{"formula": "barium aluminum titanium oxide Ba3Al10TiO20", "sg": "C2/m", "xc": "DFT-r2SCAN", "magnetization M [μ_B/atom]": 0.00}
{"formula": "Ca2Ni7 intermetallic", "sg": "R-3m", "xc": "r2SCAN, from the optical spectrum", "Drude plasma energy ħω_p [eV]": 3.07}
{"formula": "terbium cobalt germanide Tb3Co2Ge3", "sg": "Cmcm", "case": "wavelength: 633, thickness: 10", "xc": "r2SCAN, for the best-conducting or the mean polarisation", "remark": "above a zero of ε1 at 0.53 eV that is too damped to count", "lowest plasmon energy (best-conducting or mean polarization) [eV]": 15.79}
{"formula": "Al2TeS2", "sg": "I41md", "xc": "DFT-HSE06", "formation energy per atom [eV/atom]": -1.01}
{"formula": "lanthanum molybdenum oxide LaMoO4", "sg": "C2/c", "xc": "DFT-HSE06", "formation energy per atom [eV/atom]": -2.71}
{"formula": "copper magnesium gallium telluride CuMg2GaTe4", "sg": "I-42m", "xc": "r2SCAN+rVV10", "formation energy per atom [eV/atom]": -0.63}
{"formula": "nickel palladium germanide NiPdGe2", "sg": "P21/m", "xc": "r2SCAN with the coupling to phonons", "Sommerfeld constant from r2SCAN with any spin-orbit coupling correction included [mJ/(mol K²)]": 4.80}
{"formula": "CaCoTi(PO4)3", "sg": "R3c", "xc": "r2SCAN+U", "incompressibility [GPa]": 135}
{"formula": "A-site-ordered spinel LiFeCr4O8", "xc": "r2SCAN+U", "mean atomic volume [Å3/atom]": 10.2}
{"formula": "Sc5Bi4Se", "sg": "C2/m", "xc": "DFT-r2SCAN", "incompressibility [GPa]": 66}
{"formula": "double perovskite barium indium niobate", "case": "temperature: 300", "xc": "Boltzmann equation in PET-MAD, on a structure that the potential relaxed and DFT didn't", "orientationally averaged κ_ph at T = 300 K from the BTE with MLIP force constants [W/(m K)]": 6.32, "highest principal lattice thermal conductivity at 300 K from the Peierls–Boltzmann equation with a machine-learned force field [W/(m K)]": 6.32, "lattice thermal conductivity along the least conductive direction at 300 K (BTE, machine-learned potential) [W/(m K)]": 6.32, "ratio of maximum to minimum directional lattice thermal conductivity at 300 K from the Boltzmann transport equation with a machine learning interatomic potential": 1.00, "mean lattice contribution to the thermal conductivity at 300 K with all elements monoisotopic (Boltzmann equation, machine-learnt potential) [W/(m K)]": 6.33, "mean frequency-normalised phonon linewidth at 300 K from MLIP-based Boltzmann transport [%]": 2.16}
{"formula": "iron silicide Fe8Si", "sg": "I4/mmm", "case": "(301) surface plane", "xc": "DFT-r2SCAN", "surface formation energy [J m⁻²]": 2.29}
{"formula": "tetragonal LaVO4", "sg": "I41/amd", "xc": "HSEsol", "formation energy per atom [eV/atom]": -3.20}
{"formula": "CoAl6 intermetallic", "sg": "Cmcm", "case": "(201) surface plane, NM calculation", "xc": "r2SCAN+rVV10", "remark": "perhaps lowered by a distortion", "surface formation energy [J m⁻²]": 1.23}
{"formula": "chalcopyrite lithium gallium telluride", "xc": "HSE06+D3", "remark": "without LO-TO splitting", "top zone-centre optical mode [cm⁻¹]": 364, "experiment": "highest zone-centre phonon = 340 cm⁻¹ (Raman and infrared spectra)"}
{"formula": "pentaniobium trisilicide (Nb5Si3)", "sg": "P63/mcm", "xc": "DFT-r2SCAN", "formation energy per atom [eV/atom]": -0.63, "experiment": "Nb5Si3 (I4/mcm): formation enthalpy = -486 kJ/mol (298 K)"}